Computed values

[r2SCAN] InSb: formation energy per atom = -0.24 eV/atom [experimental value: formation enthalpy -30.5 kJ/mol]
[r2SCAN] A15 Mo₃Ge (space group Pm3̄n): formation energy per atom = -0.16 eV/atom [experimental value: formation enthalpy -21 kJ/mol]
[PBEsol] NaGeO (space group I4/mmm): formation energy per atom = -1.04 eV/atom
[MACE-MPA-0 (machine-learned potential)] tetragonal Cr₈Ni (space group I4/mmm): formation energy per atom = 0.09 eV/atom
[RPA@r2SCAN] Zr2Si (space group I4/mcm): formation energy per atom = -0.80 eV/atom [experimental value: formation enthalpy -49.8 kcal/mol, or -0.72 eV/atom (298 K)]
[PET-OMat-S (machine-learned potential)] orthorhombic In₂AgSb (space group Amm2): formation energy per atom = 0.01 eV/atom
[r2SCAN-L] trigonal Mg₃Pd₄Sn₂ (space group P3̄m1): formation energy per atom = -0.56 eV/atom
[rev-vdW-DF2] orthorhombic HfSnTe₄ (space group Cmc2₁): formation energy per atom = -0.48 eV/atom
[MACE-MPA-0 (machine-learned potential)] orthorhombic SiSe₂ (space group C222₁) (remark: doubtful: it includes the strain energy of another functional's geometry): formation energy per atom = -0.30 eV/atom [experimental value: SiSe2 (Ibam): formation enthalpy -180 kJ/mol (298 K, thermochemical tables)]
[PBEsol] orthorhombic CuAlS₂ (space group Pmn2₁): formation energy per atom = -0.75 eV/atom
[MACE-MPA-0 (machine-learned potential)] orthorhombic CdSiSbAs (space group I2₁2₁2₁): formation energy per atom = -0.02 eV/atom
[r2SCAN] C12H14N4O6Hg (space group P-1) (remark: doubtful: it includes the strain energy of another functional's geometry): formation energy per atom = -0.38 eV/atom